crystal; space group; system; functional; result; expt.
carbon bisulfide; No. 64; at 0.5 GPa; r²SCAN+D3(BJ); "a-axis length 6.034 Å; b lattice parameter 5.283 Å; density 1.740 g cm⁻³; average nearest-neighbour interatomic distance 1.552 Å; S-site bond distance averaged over the first neighbor shell 1.552 Å"; "CS2 (Cmce): a = 6.344, b = 5.524, c = 8.997 Å (single crystal, 143 K, single-crystal X-ray diffraction, on the paper's own axes); CS2 (Cmce) at ambient pressure: density = 1.554 g/cm³"
Ti3NbMn4; No. 69; -; DFT (r2SCAN); "a-axis length 5.970 Å; b lattice parameter 8.444 Å; lattice constant c 16.88 Å; density 7.125 g cm⁻³; average nearest-neighbour interatomic distance 2.575 Å"; -
Sn2GeSeTe2; No. 156; -1% isotropic strain within the (0001) plane; DFT (r2SCAN); "a-axis length 4.255 Å; lattice constant c 22.55 Å; density 6.052 g cm⁻³; average nearest-neighbour interatomic distance 2.893 Å; min. Ge–1NN distance 2.848 Å; longest Ge–X distance (X = first-shell neighbor) 3.234 Å"; -
TiCo5; No. 8; +0.75% isotropic strain within the (010) plane; DFT-PBEsol; "a-axis length 9.183 Å; b lattice parameter 2.520 Å; lattice constant c 5.915 Å; density 8.613 g cm⁻³; average nearest-neighbour interatomic distance 2.423 Å; min. Ti–1NN distance 2.453 Å"; -
KAlSe2; No. 140; -2.4% isotropic strain within the (001) plane; hybrid DFT (HSE06); "a-axis length 7.925 Å; lattice constant c 6.468 Å; density 3.663 g cm⁻³; average nearest-neighbour interatomic distance 2.617 Å; min. K–1NN distance 3.234 Å; longest K–X distance (X = first-shell neighbor) 3.390 Å"; -
ordered LaP0.25Sb0.25As0.5; No. 65; -2.25% isotropic strain within the (001) plane; DFT (r2SCAN); "a-axis length 8.659 Å; b lattice parameter 12.23 Å; lattice constant c 4.487 Å; density 6.000 g cm⁻³; average nearest-neighbour interatomic distance 3.031 Å; min. Sb–1NN distance 3.146 Å"; -
VNbGe2; P-6m2; at 5 GPa; DFT-PBEsol; "a-axis length 3.772 Å; lattice constant c 5.294 Å; density 7.358 g cm⁻³; average nearest-neighbour interatomic distance 2.527 Å; mean bond length between the V site and its 6 nearest neighbours 2.512 Å"; -
CoRh6Pt; No. 123; -; DFT-PBEsol; "a-axis length 5.334 Å; lattice constant c 3.761 Å; density 13.52 g cm⁻³; average nearest-neighbour interatomic distance 2.635 Å"; -
BaHfP2; R-3m; -; DFT (r2SCAN); "a-axis length 3.965 Å; lattice constant c 21.66 Å; density 6.381 g cm⁻³; average nearest-neighbour interatomic distance 2.809 Å"; -
PbSi5; Fmm2; at 1 GPa; DFT (r2SCAN); "a-axis length 3.964 Å; b lattice parameter 9.572 Å; lattice constant c 30.10 Å; density 4.044 g cm⁻³; average nearest-neighbour interatomic distance 2.396 Å; min. Pb–1NN distance 2.594 Å"; -
permingeatite (Cu3SbSe4); -; uniaxially strained by +1% along [001]; DFT (r2SCAN); "a-axis length 5.643 Å; lattice constant c 11.40 Å; density 5.746 g cm⁻³; average nearest-neighbour interatomic distance 2.428 Å; min. Se–1NN distance 2.401 Å; longest Se–X distance (X = first-shell neighbor) 2.611 Å"; unstrained Cu3SbSe4 (I-42m): a = 5.654, c = 11.256 Å (298 K), density = 6 g/cm³ (298 K, pycnometric)
ZrSnTe10; No. 38; at 2 GPa; r²SCAN+rVV10; "a-axis length 12.52 Å; b lattice parameter 4.045 Å; lattice constant c 15.09 Å; density 6.457 g cm⁻³; average nearest-neighbour interatomic distance 2.952 Å; min. Te–1NN distance 2.853 Å"; -